| Compound | Space group | Case | Theory | Atomic volume [Å^3/atom] | experiment |
|---|---|---|---|---|---|
| BaAl2Te4 | Ama2 | - | r2SCAN+rVV10 | 36 | BaAl2Te4 (P4/nbm): volume = 34.77 Å³/atom (diffraction) |
| NaBaCu | P-3m1 | - | r2SCAN | 39 | - |
| Ru2LuC2 | P-3m1 | - | r2SCAN | 13 | - |
| PdKRbO2 | Imm2 | - | r2SCAN+rVV10 | 17 | - |
| Pd2In | P63/mmc | - | r2SCAN | 17 | - |
| Sr5Ni2Fe2O11 | I4/mmm | - | r2SCAN+U | 13 | - |
| BF3 | P3_121 | - | r2SCAN+D4 | 13 | BF3 (P-1): volume = 14.54 Å³/atom (diffraction) |
| Nd2FeOs3B4 | C2 | - | PBE | 15 | - |
| NiNa2F6 | P321 | - | HSE06 | 13 | - |
| SrTiF6 | R-3m | - | r2SCAN+U | 13 | - |
| Rh2TlSbO6 | C2/m | - | r2SCAN+rVV10 | 16 | - |
| Co2CaSi2 | I4/mmm | - | PBE | 15 | - |
| RbKO | R-3m | - | vdW-DF3-opt2 | 23 | - |
| PtMg6O8 | Pmmm | - | r2SCAN | 10 | - |
| Sr2OI2 | Ibam | - | r2SCAN | 32 | volume = 31.09 Å³/atom (173 K, diffraction) |
| NaCaBi | F-43m | - | r2SCAN | 35 | - |
| Mo3PoTe5 | P3 | non-spin-polarized | r2SCAN+D4 | 27 | - |
| CoB2O4 | I-42d | - | r2SCAN+U | 8 | - |
| BeV2SiO8 | P-4 | - | r2SCAN | 17 | - |
| MoN | P63/mmc | - | r2SCAN | 10 | MoN (P63mc): volume = 10.01 Å³/atom (diffraction) |
| UO2(O2)·4H2O | C2/c | - | r2SCAN+rVV10 | 9 | volume = 9.79 Å³/atom (diffraction) |
| quadruple perovskite Ru4Cu3LaO12 | - | - | r2SCAN | 10 | - |
| UO2Cl2 | Pnma | - | r2SCAN+rVV10 | 21 | volume = 20.99 Å³/atom (diffraction) |
| Cr2F7 | C2/c | - | r2SCAN+U | 13 | - |